With PBEsol, we obtain for tetragonal IrOsW (#141) a shear modulus μ of 212 GPa and a Young's modulus (Y) of 536 GPa.
With r²SCAN, we obtain for AlB2-type CrB2 (P6/mmm) an atomic volume of 7.8 A^3/atom. Experimentally, it has a volume of 7.82 Å³/atom (diffraction).
With HSE06, we obtain for Zn₂SiO₄ phase III a calculated direct gap E_g^dir of 4.66 eV, a density of 4.20 g/cm3 and an energy above the lowest-energy combination of other phases of 13 meV/atom. Experiment gives Zn2SiO4 (willemite, R-3) a band gap of 5.4 eV and a density of 4 g/cm³ (specific gravity of mineral).
Calculations on Ca2(BO3)F (Pnma) with r²SCAN yield a bulk modulus B of 83 GPa.
With r²SCAN+rVV10, we obtain for Y2Sc2ZrP3 (P1) an atomic volume of 22.6 A^3/atom.
With r²SCAN, we obtain for trigonal Zr₂MgYSrN₅ (#156) a bulk modulus B of 162 GPa.
With r²SCAN, we obtain for half-Heusler RuZrSb a magnetic moment of 0.00 Bohr magnetons per atom.
With r²SCAN, we obtain for hexagonal Pt₉Si (#189) a density of 18.49 g/cm3, an energy above the lowest-energy combination of other phases of 105 meV/atom, an energy of cohesion of 5.72 eV/atom and a DOS at the Fermi level of 0.99 per eV per atom.
Calculations on Ru4B (P63/mmc) with r²SCAN yield a ΔH_f of -0.02 eV/atom.
With r²SCAN+rVV10, we obtain for rhombohedral Ag₂TeO₂ (#166) a magnetic moment of 0.00 Bohr magnetons per atom.
With r²SCAN, we obtain for monoclinic IrCuO₃ (#10) a ΔH_f of -0.80 eV/atom.
With r²SCAN+rVV10, we obtain for trigonal AlZn₃Sb₃ (#143) a ΔH_f of -0.05 eV/atom.
With r²SCAN, we obtain for triclinic V₂Ti₆MgLi₃N₁₂ (#2) a shear modulus μ of 167 GPa and a Young's modulus (Y) of 398 GPa.
With r²SCAN, we obtain for MgVSiO4 (Pnma) a bulk modulus B of 137 GPa.
With r²SCAN, we obtain for tetragonal Sr₄SiSe₂ (#122) a ΔH_f of -1.48 eV/atom.
Calculations on srebrodolskite (Fe₂Ca₂O₅) with r²SCAN+U yield a calculated E_g of 2.21 eV.